Calculated properties

## In2Al3P5 in Imm2, +2% biaxial strain in the (100) plane
PET-OMAD-S+D3(BJ) (machine-learned potential) results
mean atomic volume: 22 Å³ per atom

## ordered Hf<sub>0.25</sub>Zr<sub>0.75</sub>O<sub>2</sub> in P-4m2, No. 115
LDA results
enthalpy of formation: -3.8 eV atom⁻¹

## AgInB<sub>2</sub>C<sub>2</sub> in P-3m1, No. 164
PBEsol results
mean atomic volume: 11 Å³ per atom

## Au<sub>5</sub>Bi intermetallic in R32, No. 155, ε_[1-100] = +1.6%, uniaxial
PBE results
mean atomic volume: 20 Å³ per atom

## NbReB in Fmmm
PBE results
mean atomic volume: 13 Å³ per atom

## FePtGe2 in P21, -1.2% biaxial strain in the (001) plane
WC results
magnetization M: 0.0 μ_B/atom

## KLaSn2O6 in I-42m
PBEsol+D3 results
calculated bandgap energy: 1.4 eV

## WMo3S6Se2 in Pmm2, +1.2% shear strain between [100] and [001]
r2SCAN+D3(BJ) results
mean nearest-neighbour distance: 2.417 Å
minimum distance from Mo to its nearest neighbors: 2.391 Å
distance from Mo to its farthest first-shell neighbor: 2.520 Å

## TiSiC<sub>2</sub> in P3m1, No. 156
PBEsol results
remark: without LO-TO splitting
ω<sub>max</sub>(Γ): 720 cm-1

## PrNi<sub>2</sub>Sb<sub>2</sub> (praseodymium nickel antimonide) in I4/mmm, No. 139
PET-OMat-S (machine-learned potential) results
remark: not the ground state
mean atomic volume: 21 Å³ per atom

## Y<sub>3</sub>TaO<sub>7</sub> (yttrium tantalum oxide) in Cmcm, No. 63, +1% (001) biaxial strain
revPBE results
calculated bandgap energy: 3.5 eV

## W3MoO12 in I4mm, -0.5% biaxial strain in the (001) plane
PBE results
calculated bandgap energy: 0.3 eV

## BiCuSeO in P4/nmm, No. 129, at 8 GPa
PBE results
cell parameter a: 3.882 Å
length of lattice vector c: 8.663 Å
mass per unit volume: 9.350 g/cc
mean nearest-neighbour distance: 2.396 Å
minimum distance from Cu to its nearest neighbors: 2.475 Å
distance from Cu to its farthest first-shell neighbor: 2.745 Å
expt.: BiCuSeO (ZrCuSiAs type, P4/nmm) at ambient pressure: density = 8.9 g/cm³ (298 K, theoretical density from lattice parameters); BiCuSeO (tetragonal ZrCuSiAs type, P4/nmm) at ambient pressure: a = 3.927, c = 8.928 Å (ceramic, 300 K, powder XRD)

## zinc-blende GaSb in F-43m, -1% biaxial strain in the (001) plane
RPBE+D3 results
calculated bandgap energy: 0.0 eV
expt.: unstrained GaSb (sphalerite, F-43m): band gap = 0.7 eV

## NaCeO2 in I41/amd
MACE-MPA-0 (machine-learned potential) results
lowest zone-center optical phonon frequency (negative if imaginary): 36.60 cm-1

## ordered PtSe<sub>0.5</sub>Te<sub>1.5</sub> in C2/m, No. 12
r²SCAN results
remark: doubtful: it includes the strain energy of another functional's geometry
energy difference ΔE with respect to the Cm ordered configuration: -3.333 meV per atom

## Sn₂ReS₆ in No. 164
LDA results
remark: doubtful: it includes the strain energy of another functional's geometry
enthalpy of formation: -0.4 eV atom⁻¹

## CaCd<sub>2</sub>As<sub>2</sub> (calcium cadmium arsenide) in P-3m1, No. 164, +3% (0001) biaxial strain
PBE results
lowest zone-center optical phonon frequency (negative if imaginary): 57.95 cm-1

## ZrMo<sub>3</sub>S<sub>8</sub> (zirconium molybdenum sulfide) in P-6m2, No. 187
SevenNet-0 (machine-learned potential) results
remark: doubtful: it includes the strain energy of another functional's geometry
enthalpy of formation: -0.9 eV atom⁻¹

## Ti3SiO8 in C2/m, on the lattice of Sn3SiO8
PBEsol results
remark: doubtful
conduction-band effective mass: 1.10 m_e

## YAlO<sub>3</sub> (yttrium aluminum oxide) in R-3c, No. 167, +1.5% (0001) biaxial strain
SevenNet-0+D3(BJ) (machine-learned potential) results
lowest zone-center optical phonon frequency (negative if imaginary): 20.42 cm-1

## ordered TiS<sub>1.5</sub>Te<sub>0.5</sub> in P3m1, No. 156, in the unit cell of Mo<sub>2</sub>S<sub>3</sub>Te
PBE+D3(BJ) results
DOS within ~0.2 eV of E<sub>F</sub>: 0.692 states/eV per atom
degree of spin polarisation around E<sub>F</sub>: 32.81 %
highest spin moment of any atom: 0.284 μ_B

## ScGe<sub>2</sub>NbO<sub>8</sub> in I-4, No. 82, uniaxial strain ∥ [001]: +2%, transverse dimensions constant
PBE results
remark: doubtful
conduction-band effective mass: 1.71 m_e

## Lu2Ge2O5 in P-3m1, at 2 GPa
SevenNet-l3i5 (machine-learned potential) results
mean atomic volume: 14 Å³ per atom